With r²SCAN+rVV10, we obtain for zinc-blende scandium nitride (space group F-43m, cubic) a calculated band gap of 2.80 eV. Measurements on ScN (rock salt, Fm-3m) find a band gap of 1.2 eV (ARPES).
With HISS, we obtain for Y5RhAu4(110) (space group P4/mmm, tetragonal) (9.9 Å film) a calculated band gap of 0.00 eV.